DFT results

Compound & Space group & Case & Functional & Heat of formation [eV/atom] & expt. \\
\hline
tetragonal GeP & P4/mmm, no. 123 & - & r²SCAN+D4 & 0.08 & GeP (C2/m): formation enthalpy -0.109 eV/atom (298.15 K) \\
CsTmS2 & R-3m & - & r²SCAN+rVV10 & -2.17 & - \\
hexagonal LiNiAs & P6₃/mmc, no. 194 & - & DFT-r2SCAN & -0.47 & - \\
tetragonal CsOsTeO₆ & P4₁22, no. 91 & - & r²SCAN+rVV10 & -1.40 & - \\
monoclinic Sr₂B₆O₁₁ & C2, no. 5 & - & DFT-PBE & -2.63 & - \\
CsCl-type LuCd & Pm-3m, no. 221 & - & DFT-r2SCAN & -0.32 & - \\
Ba2Cu3O4Br2 & C2/m & - & r²SCAN+rVV10 & -1.65 & - \\
trigonal NiReO₃ & P-31c, no. 163 & - & r²SCAN+U & -1.40 & - \\
orthorhombic RhO(OH) & P2₁2₁2₁, no. 19 & - & r²SCAN+D4 & -1.04 & - \\
K4CrAgAs3 & P21/m & - & r²SCAN+rVV10 & -0.46 & - \\
Cs4Ni3F10 & Cmce & - & r²SCAN+U & -2.67 & - \\
K2Mn3Te4 & C222 & - & DFT-r2SCAN & -0.91 & - \\
orthorhombic CoF₃ & Immm, no. 71 & - & r²SCAN+U & -2.12 & CoF3 (R-3c): formation enthalpy -811.2 kJ/mol (298 K) \\
hexagonal ScPdSn & P-62c, no. 190 & - & DFT-r2SCAN & -0.88 & - \\
orthorhombic SrCaGe & Pnma, no. 62 & - & DFT-HSE06 & -0.66 & - \\
monoclinic Mn₄Rh₅Sb & C2/m, no. 12 & - & r²SCAN+rVV10 & -0.52 & - \\
orthorhombic NaMnO₂ & Pnma, no. 62 & - & r²SCAN+U+rVV10 & -2.00 & - \\
Sc5Co2Ge & I4/mcm & - & DFT-r2SCAN & -0.38 & - \\
tetragonal NdMnCuGe₂ & P4₂/mmc, no. 131 & - & DFT-r2SCAN & -0.59 & - \\
monoclinic CaBrCl & P2₁/c, no. 14 & - & DFT-PBE & -2.26 & - \\
cubic Cs₃TaSe₄ & I-43m, no. 217 & non-spin-polarized & DFT-r2SCAN & -1.35 & - \\
orthorhombic Na₂LiCuS₂ & Ibam, no. 72 & - & DFT-PBE & -0.93 & - \\
monoclinic KZnVO₄ & Cc, no. 9 & - & DFT-r2SCAN & -2.30 & - \\
orthorhombic Mn₃NiZnGa & Amm2, no. 38 & - & DFT-r2SCAN & -0.19 & - \\
tetragonal Mn₂Pt₈Si₃ & I4/mmm, no. 139 & - & DFT-r2SCAN & -0.75 & - \\
monoclinic Cr₂TiO₅ & Cc, no. 9 & - & r²SCAN+U & -2.70 & - \\
hexagonal TlAgTe & P6₃/mmc, no. 194 & - & DFT-PBE & -0.21 & TlAgTe (Pnma): formation enthalpy -64 kJ/mol (at 298 K, by electromotive force measurements) \\
cubic Mg₇Ag & Fm-3m, no. 225 & - & DFT-r2SCAN & -0.01 & - \\
triclinic Cu₂MgO₄ & P-1, no. 2 & - & DFT-r2SCAN & -1.23 & - \\
hexagonal Hf₉Os₄Si & P6₃/mmc, no. 194 & - & DFT-r2SCAN & -0.51 & - \\
orthorhombic KCuS & Cmcm, no. 63 & - & r²SCAN+rVV10 & -0.82 & - \\
monoclinic U₃Pd₃Ga₈ & C2/m, no. 12 & - & DFT-r2SCAN & -0.51 & - \\